Q: What does HSE06 give for a diamond-cubic Ge(001) slab (Fd-3m, cubic) (slab thickness 10.1 Å, H-passivated)?
A: The computed Eg (direct) is 1.809 eV.

Q: What does PBEsol give for tetragonal ordered InP0.8Sb0.2 (I-4m2, tetragonal) (remark: doubtful: the gap is so narrow that the bands may be crossed or inverted)?
A: The computed Eg (direct) is 0.023 eV.

In the lab, bulk O2Ti (rutile, P42/mnm) shows a smallest direct gap of 3.2 eV.
Task: estimate the PBEsol result for a rutile O2Ti(100) slab (P42/mnm, tetragonal) (6.9 Å slab).
Answer: computed Eg (direct) 2.153 eV

Task: estimate the PBE0 result for YScInN3 (P3m1).
Answer: computed Eg (direct) 3.896 eV

Task: estimate the r²SCAN0+D4 result for In2GaAl2P5 (R3m).
Answer: computed Eg (direct) 2.713 eV

As measured, bulk I2Pb (hexagonal, P-3m1) has a band gap of 2.3 eV (300 K, direct).
Task: estimate the PBEsol result for a tetragonal I2Pb(001) slab (P42/mnm, tetragonal) (4.7 Å slab).
Answer: computed Eg (direct) 2.539 eV

Task: estimate the r²SCAN+rVV10 result for WMoS2Te2 (Cm).
Answer: computed Eg (direct) 1.231 eV

Q: What does LDA give for monoclinic SSeTeZn3 (Cm, monoclinic)?
A: The computed Eg (direct) is 0.794 eV.

In experiments on ZnSnP2 (I-42d), the band gap is 1.45 eV (chalcopyrite, 300 K, direct, undoped).
Task: estimate the HSE06@PBE result for chalcopyrite ZnSnP2 (I-42d).
Answer: computed Eg (direct) 1.680 eV

In experiments on GeSe (Pnma), the smallest direct gap is 1.52 eV (nanostructure, 4 layers, diffuse reflectance).
Task: estimate the HSE06@PBE result for a nanosheet of orthorhombic GeSe (1-layer-thick film).
Answer: computed Eg (direct) 1.512 eV

Q: What does HSE06 give for the (10-10) surface of Sn3SeTe2 (P-3m1) (15.1 Å film)?
A: The computed Eg (direct) is 0.333 eV.

Experimentally, bulk MgTe (β, wurtzite, P63mc) has a band gap of 3.49 eV (direct).
Q: What does PBE+D3 give for the (10-10) surface of wurtzite MgTe (P63mc) (4.0 Å film)?
A: The computed Eg (direct) is 2.888 eV.